DFT results

AgS2Sb (Pnma); r2SCAN+D3(BJ); mean atomic volume: 23.2 Å^3/atom [experiment: AgS2Sb (C2/c): volume 23.17 Å³/atom (diffraction)]